First-principles data

trigonal In2Ga4N3Sb3 (space group No. 156) by r2SCAN+SOC → average volume per atom 21 Å^3/atom
orthorhombic Cr4N (space group No. 65), P = 7.5 GPa by HSE → average volume per atom 10 Å^3/atom
SrPdSn3 (space group Fmm2) by GGA-PBEsol → average volume per atom 26 Å^3/atom [lab value: SrPdSn3 (I4mm): volume 25.77 Å³/atom (diffraction)]
monoclinic Hf2Pt2ZnHg (space group No. 12) by HSE → average volume per atom 18 Å^3/atom
L12 Mn3Ge (space group Pm-3m), +2% biaxial strain in the (001) plane by HSEsol (remark: doubtful) → average volume per atom 16 Å^3/atom
hcp Au (space group No. 194), ε_[11-20] = -0.5%, uniaxial by DFT-LDA → average volume per atom 17 Å^3/atom [lab value: unstrained Au (P63/mmc): volume 17.77 Å³/atom (diffraction)]
monoclinic TiSn2Se6 (space group No. 12), (001) in-plane biaxial strain of -3% by rVV10 → average volume per atom 25 Å^3/atom
cubic WO2 (space group No. 225), (001) in-plane biaxial strain of +0.5% by GGA-PBEsol → average volume per atom 10 Å^3/atom [lab value: unstrained WO2 (P21/c): volume 11.09 Å³/atom (diffraction)]